CoNiAu2Sn8 (space group I4/mmm)
functional: r²SCAN
D_calc: 8.991 g/cc
mean nearest-neighbour distance: 2.744 Å
cell length a: 6.379 Å
lattice constant c: 13.27 Å
average nearest-neighbor distance around Co (CN = 8): 2.715 Å
average nearest-neighbor distance around Ni (CN = 8): 2.735 Å

Cu₃Sc₃SeS₅ (space group #157), on the lattice of Cu3Al3SeS5
functional: GGA-PBEsol
remark: without LO-TO splitting
highest-frequency Γ mode without LO–TO splitting: 443 cm^-1

H₅NCl₂ (space group #44), at 8 GPa
functional: rVV10
remark: without LO-TO splitting
highest-frequency Γ mode without LO–TO splitting: 3206 cm^-1

LaSi₂NbO₈ (space group #82)
functional: GGA-PBEsol
elastic stiffness c13: 139.7 GPa
elastic stiffness c33: 250.1 GPa
elastic stiffness c44: 28.88 GPa
νH: 0.367
longitudinal wave velocity of the polycrystalline aggregate: 7.194 km s⁻¹
polycrystalline transverse sound velocity: 3.296 km s⁻¹

LaFe2Si (space group C2/m)
functional: PET-OMat-S (machine-learned potential)
V/N: 18 A^3/atom

Ca₂AuSn (space group #123)
functional: r²SCAN
ρ0 × λ (∥ c): 40.77 10⁻¹⁶ Ω m²

La₃Cu₂ (space group #69)
functional: GGA-PBEsol
calculated bandgap energy: 0.0 eV

MgGeN₂ (magnesium germanium nitride) (space group #160)
functional: HSE06+D3(BJ)
calculated lowest direct bandgap: 1.528 eV
experimental value: MgGeN2 (Pna21): band gap 4.28 eV (film, optical transmittance)

CuRh₂Al (space group #225)
functional: LDA
E_f: -0.5 eV/atom

ScIn₂N₃ (space group #156), -1% biaxial strain in the (0001) plane
functional: r²SCAN
cell length a: 3.483 Å
lattice constant c: 8.606 Å
D_calc: 5.817 g/cc
mean nearest-neighbour distance: 2.126 Å
minimum first-shell distance around In: 2.152 Å
longest In–neighbour distance in the first coordination sphere: 2.175 Å

AlScN₂ (space group #12)
functional: BEEF-vdW
V/N: 10 A^3/atom

HgSb₂S₄ (space group #12)
functional: PET-OMat-S+D3(BJ) (machine-learned potential)
remark: without LO-TO splitting
highest-frequency Γ mode without LO–TO splitting: 347 cm^-1